Calculated properties

Crystal & Space group & System & observed & Functional & Remark & Calculated smallest direct gap [eV] \\
\hline
Mg2SnO4 & Pbam & (010) surface, 14.7 Å film & - & HSE06@PBE & - & 4.800 \\
rutile germania(100) & - & 6.7 Å thick film & bulk GeO2 (rutile, P42/mnm): band gap 4.68 eV (10 K, optical absorption) & PBE & - & 2.188 \\
lonsdaleite (carbon) & - & (0001) surface plane, 12.5 Å thick hydrogen-passivated film & bulk C (diamond, Fd-3m): smallest direct gap 7.35 eV & HSE06@PBE & - & 3.041 \\
WMoS2Te2 & Cm & - & - & rev-vdW-DF2 & - & 1.126 \\
diamond-cubic germanium(001) & Fd3̄m & 7.1 Å thick hydrogen-passivated film & - & r2SCAN+rVV10 & - & 1.827 \\
cotunnite-type calcium hydride(010) & Pnma & 5.3 Å thick film & - & HSE06 & - & 4.054 \\
CsKBr₂(112̄0) & R3̄m & 7.4 Å thick film & - & HSE06@PBE & - & 4.622 \\
BiSbSTe2 & R3m & sheet, 3 layers & - & MS2 & doubtful: the gap is so narrow that the bands may be crossed or inverted & 0.053 \\
GaAl2N3 & P-3m1 & - & GaAl2N3 (alloy, P63mc): band gap 4.87 eV (film, optical transmittance and reflectance) & LDA & - & 3.881 \\
LiNO₂ & Imm2 & - & - & PBEsol & - & 2.289 \\
chalcopyrite magnesium germanium phosphide(110) & - & 8.2 Å thick film & bulk MgGeP2 (sphalerite, F-43m): band gap 2.0 eV & HSE06@PBE & - & 1.803 \\
rock-salt yttrium nitride(001) & - & 4.9 Å thick film & bulk YN (Fm-3m): smallest direct gap 1.45 eV (powder, optical absorption edge) & HSE06@PBE & - & 1.809 \\
CNH₆F & R3m & 2D form, 3-layer-thick film & - & HSEsol & - & 2.590 \\
CsRbH₂(112̄0) & R3̄m & 6.6 Å thick film & - & PBE & - & 1.978 \\
SnSi2Ge3 & P3m1 & (11-20) surface, 8.1 Å film, hydrogen-capped & - & r2SCAN & - & 1.412 \\
Al₄P₃As(112̄0) & R3m & 3.9 Å thick film & - & HSE06 & - & 3.018 \\